Computed values

(111)-oriented Rh surface (Fm-3m, No. 225), 8.9 Å thick
functional: PBE
electron work function: 5.13 eV
experimental value: work function 5.46 eV (single crystal, (111) face, recommended value from a review of measurements)

(001)-oriented orthorhombic SrHfO3 surface (Pnma, No. 62), 11.5 Å thick
functional: r2SCAN
average nearest-neighbor distance: 2.110 Å
z_max − z_min of the slab's atomic positions: 10.48 Å
shortest interatomic distance: 1.925 Å

GaAl2Sb3 (P3m1, No. 156)
functional: r2SCAN
a: 4.346 Å
c: 21.51 Å

ordered Ga0.5Al0.5N (P3m1, No. 156), neutral Ga-site vacancy (site 2 of 2), 32 atoms/cell
functional: PBEsol
remark: doubtful: the moment doesn't fit the electron count, so bands are partly filled on this k-mesh
computed widest gap in the density of states around E_F: 1.928 eV
computed energy separation between the highest filled and lowest empty states: 0.000 eV

(11-20)-oriented RhCo surface (R-3m, No. 166), 5.2 Å thick
functional: PBEsol
specific surface energy: 2.66 J m-2

In3GaP4 (P-4m2), neutral Cu interstitial, under +1.6% of biaxial strain in the (001) plane (on the ordered crystal's own axes), 32-atom cell, from the pure elements
functional: PBEsol+D3
remark: doubtful: it includes the strain energy of another functional's geometry
formation enthalpy: 1.58 eV

ordered KBr0.75Cl0.25 (Pm-3m, No. 221)
functional: r2SCAN
ε(0): 5.1

Sb2Se3 (Pnma, No. 62), atomically thin sheet, 2-layer slab
functional: HSE06@PBE
electron affinity (EA): 4.05 eV
experimental value: Sb2Se3 (Pnma): electron affinity 4.15 eV